First-principles data

- Cs$_3$MgH$_4$F [I4/mcm]: r²SCAN formation energy -0.9 eV/atom
- LiTcO2F4 [P-421m]: r2SCAN+rVV10 theoretical band gap 3.0 eV
- CsHgTeF [Cmc21]: r2SCAN+rVV10 volume 32 Å³/atom
- Li$_6$Tl$_2$P [P$\bar{3}$m1]: r²SCAN density 5.24 g/cm³, energy above competing phases 95 meV/atom, cohesive energy 2.30 eV/atom, states at Fermi level 0.17 per eV per atom
- Mg$_2$Pd$_2$In [P4/mbm]: r²SCAN density 6.98 g/cm³, energy above competing phases 35 meV/atom, cohesive energy 3.38 eV/atom, states at Fermi level 0.36 per eV per atom
- KNa$_3$S$_4$ [P$\bar{6}$m2]: r²SCAN density 2.04 g/cm³, energy above competing phases 66 meV/atom, cohesive energy 2.96 eV/atom
- ZrPtP [P$\bar{6}$m2]: PBE theoretical band gap 0.0 eV
- Pd$_2$AgH$_2$ [I4/mmm]: r²SCAN density 10.30 g/cm³, energy above competing phases 26 meV/atom, cohesive energy 3.22 eV/atom, states at Fermi level 0.17 per eV per atom
- Ti$_3$NiN [I4/mcm]: r2SCAN+rVV10 highest plasma frequency 3.23 eV, ratio of the highest to the middle plasma frequency 1.6
- K2TiTeO6 [Fm-3m]: r²SCAN formation energy -2.1 eV/atom
- NiMnF$_6$ [R$\bar{3}$]: derived from harmonic phonons (r2SCAN+U, with PBE+U's Born charges) harmonic heat capacity per volume at 298 K by r2SCAN+U 2.88 MJ/(m³·K)
- CaScReH$_6$ [F$\bar{4}$3m]: PBEsol, Reuss's bound at 300 K Reuss bulk modulus at 300 K by PBEsol 75 GPa
- ZnNbVO$_6$ [Cm]: r²SCAN density 4.85 g/cm³, energy above competing phases 56 meV/atom, cohesive energy 5.74 eV/atom
- BaPdF$_4$ [I4/mcm], temperature: 300: r²SCAN lattice thermal conductivity in its best direction at 300 K by the Boltzmann equation in r2SCAN 3.25 W/(m K), lattice thermal conductivity in its worst direction at 300 K by the Boltzmann equation in r2SCAN 2.34 W/(m K), ratio of the best direction's lattice thermal conductivity to the worst's at 300 K by the Boltzmann equation in r2SCAN 1.39, mean lattice thermal conductivity with one isotope of each element at 300 K by the Boltzmann equation in r2SCAN 2.65 W/(m K), mean width of the phonons, as a share of their frequency, in r2SCAN at 300 K 5.2 %, share of the lattice thermal conductivity that is tunnelling between modes at 300 K by the Boltzmann equation in r2SCAN 10 %
- BiSBr [Pnma]: r2SCAN+rVV10 volume 28 Å³/atom; vs experimental value: volume 26.00 Å³/atom (diffraction)
- CsCl-type ZrCu: r²SCAN net magnetic moment 0.4 μB/atom
- Li4CaSn4Te7 [P21/m]: r2SCAN+rVV10 with independent particles and HSE06's gap, at long wavelengths long-wave birefringence by independent particles 0.257, long-wave refractive index by independent particles 4.24
- ScTiN$_2$ [P4/nmm]: r2SCAN, for the best-conducting or the mean polarisation energy of the lowest plasmon for the best-conducting or the mean polarisation 1.89 eV
- Cu$_2$CoRhO$_4$ [C2/m]: r²SCAN net magnetic moment 0.0 μB/atom
- RbNaZnTe2 [Cmc21]: HSE06 theoretical band gap 2.5 eV
- Ca$_2$PbF$_6$ [Immm]: HSE06 static dielectric constant 13
- hexagonal La2O3 [P-3m1]: r²SCAN static dielectric constant 26; vs experimental value: static permittivity 30 (hexagonal)
- CsClF$_2$ [R$\bar{3}$m]: HSE06 theoretical band gap 5.7 eV
- dolomite-type SrSn(BO$_3$)$_2$: r2SCAN+rVV10 volume 12 Å³/atom; vs experimental value: volume 11.82 Å³/atom (diffraction)